Simulation summary

DFT (PBEsol) predicts that Sr2CdGeN [P21/m] has a formation energy of -0.49 eV/atom.
r2SCAN meta-GGA gives Ta3WB3 [R3m, rhombohedral] (uniaxially strained by +1.5% along [0001]) a volume of 13.0 Å³/atom.
As measured, ZnWO4 (P2/c) has a refractive index of 2.2. HSE06+BSE predicts that ZnWO4 [I41/a, tetragonal] has a binding energy of the lowest direct exciton of 0.489 eV and a refractive index at 589 nm with excitons of 2.298.
SG4 gives W2Ru4IrPt [C2] (C2 order) (remark: doubtful: it includes the strain energy of another functional's geometry) a formation energy of -0.25 eV/atom.
vdW-DF3-opt2 predicts that Pt2In [P63/mmc, hexagonal] (P = 15 GPa) has a density of states within about 0.2 eV of the Fermi level of 0.276 states/eV per atom.
SOGGA predicts that Pt4CuZn3 [I4/mmm, tetragonal] (+3% (110) biaxial strain) has a density of states within about 0.2 eV of the Fermi level of 0.299 states/eV per atom.
r2SCAN meta-GGA gives Pb2Cd2SnS5 [I4mm] (+1% biaxial strain in the (110) plane) a volume of 24.6 Å³/atom.
In the lab, unstrained CaCo2As2 (I4/mmm) shows an ordered moment of 0.37 μB (for Co, 10 K, saturation magnetisation). DFT (PBEsol) predicts that CaCo2As2 [I4/mmm, tetragonal] (lattice fixed to that of YCo2As2) has a density of states within about 0.2 eV of the Fermi level of 0.559 states/eV per atom, a spin polarisation near the Fermi level of 22.35 %, a largest spin moment on one atom of 0.593 μB, a magnetocrystalline anisotropy (positive for an easy axis) of 0.011 meV/atom, a magnetocrystalline anisotropy per volume (positive for an easy axis) of 0.115 MJ/m³ and an orbital moment of the most magnetic element of 0.034 μB.